Computed values

Sr₄Zn (space group I4/mmm) by PET-OMAD-S (machine-learned potential) -> volume per atom 41.8 Å3/atom
RuGe₂ (space group C2/m), uniaxial [100] strain of +1% by r²SCAN+rVV10 -> volume per atom 15.5 Å3/atom
WHfMoO₆ (space group P312) by PET-OMat-S (machine-learned potential) -> volume per atom 12.1 Å3/atom
double perovskite Ba₂LuSbO₆ by SevenNet-l3i5+D3(BJ) (machine-learned potential) -> volume per atom 14.7 Å3/atom
MoAuSe₄ (space group P2/m) by PBEsol -> volume per atom 22.1 Å3/atom
MgGeO₃ (space group P2₁/m), biaxial ε∥ = +2.4%, (001) plane by r²SCAN+D3(BJ) -> volume per atom 12.2 Å3/atom [measured: unstrained MgGeO3 (C2/c): volume = 10.88 Å³/atom (293 K, diffraction)]
V₂NiSi (space group P4/mmm) by PBEsol -> volume per atom 11.9 Å3/atom
Si₂CGe (space group P4̄m2), under 5 GPa by GFN1-xTB (tight binding) -> volume per atom 15.7 Å3/atom
MgTe (space group F4̄3m) by PBEsol -> volume per atom 33.3 Å3/atom [measured: MgTe (P63mc): volume = 32.42 Å³/atom (diffraction)]
BaAg₂VS₄ (space group I222) by PBEsol -> volume per atom 22.4 Å3/atom
2H-NbS2 (space group P63/mmc), +3% uniaxial strain along [11-20] by LDA -> volume per atom 17.9 Å3/atom
HfZrSn (space group P4/nmm) by PBEsol -> volume per atom 22.0 Å3/atom